Calculated properties

Formula	Space group	System	measured	Functional	Calculated bandgap [eV]
Sn3ScC3N	Pm, #6	on the lattice of GaSn3C3N	-	B1WC	2.5
AuCNS	R3m, #160	-	-	DD-RSH-CAM	2.8
ZrTl2Cl4IBr	Cm, #8	+3% biaxial strain in the (001) plane	-	vdW-DF3-opt1	2.3
CdPd6Hf	P4/mmm, #123	-	-	DFT (PBEsol)	0.0
α-Si3N4	P31c	+6.75% shear strain between [0001] and [11-20]	unstrained Si3N4 (P31c): optical gap 5.6 eV (powder, diffuse reflectance edge)	evGW@r2SCAN	6.6
MnTaTe4	P2/m, #10	-	-	N12	0.0
aluminum monoxycarbide	P-4m2, #115	-	-	SCAN	1.4
ZnAuAgMgCa	C2221, #20	-	-	PBEsol+D3(BJ)	0.0
Au3Mg2Sb	P-3m1, #164	on the lattice of Mg2Ir3Sb	-	r2SCAN+SOC	0.0
Mg8Te7O	P3m1, #156	-	-	TASK	2.7
RhLiKRbH6	P3m1, #156	-	-	HSE06 hybrid DFT	4.6
K4H3F	I4/mmm, #139	at 3 GPa	-	HLE17	5.4
Ni3Ag2As	R-3m, #166	-	-	mBEEF	0.0
AlSbF6	C2/m, #12	-	-	r2SCAN50	8.9
Cd2SrRb2S4	C2/m, #12	-2% biaxial strain in the (001) plane	-	DD-RSH-CAM	3.7
Sc2O2Se	P-3m1, #164	-1% uniaxial strain along [0001]	-	DFT (PBEsol)	1.1